MACE-MPA-0 (machine-learned potential) predicts that TiNiGa (P-62m) (+1% biaxial strain in the (10-10) plane, other dimensions held) has an energy relative to the unstrained cell of 2.604 meV/atom and a mean in-plane stress, positive in tension of 2.912 GPa.
rVV10 predicts that OsHCl6 (C2/m) (at 2 GPa) has a volume of 21 Å³/atom.
HSE06 gives Cs₂NbOF₅ (No. 107) a computed smallest direct gap of 6.388 eV.
r²SCAN predicts that MgFeO₂ (No. 141) (remark: doubtful: the run may have ended in a false, metastable or unconverged electronic or spin state) has a lowest optical phonon at the zone centre (negative if imaginary) of -590.8 cm⁻¹.
BLYP gives Zn₈S₃SeTe₄ (No. 156) a computed smallest direct gap of 0.309 eV.
PBEsol predicts that Cr₅Pb (No. 65) (remark: doubtful) has a bulk modulus of 153 GPa.
WC predicts that PdAuCuIn (No. 47) has a density of states within about 0.2 eV of the Fermi level of 0.395 states/eV per atom and a mean Fermi velocity of 7.253 10⁵ m/s.
r²SCAN predicts that CoPtSe₄ (No. 10) (+1.5% strain applied along the [010] axis) has a computed band gap of 0.0 eV.
LDA gives RuPt (P4/mmm) (on the lattice of CoPt) a lowest optical phonon at the zone centre (negative if imaginary) of 218.1 cm⁻¹.
Experimentally, ZnTe (F-43m) has an electronic permittivity of 7.28 and a refractive index of 2.8 (zincblende, at 1030 nm). PBEsol+U gives ZnTe (F-43m) a mean electronic relative permittivity of 8.695, a long-wavelength refractive index (mean over directions) of 2.949 and a birefringence (extraordinary less ordinary index) of 0.000.
r²SCAN+D3(BJ) predicts that YScV₂O₈ (No. 82) has a mean electronic relative permittivity of 5.078, a long-wavelength refractive index (mean over directions) of 2.253 and a birefringence (extraordinary less ordinary index) of -0.125.
r²SCAN predicts that VW₃N₄ (No. 38) (fixed TaW₃N₄ cell) has a phonon-limited resistivity at 300 K of 33 μΩ cm.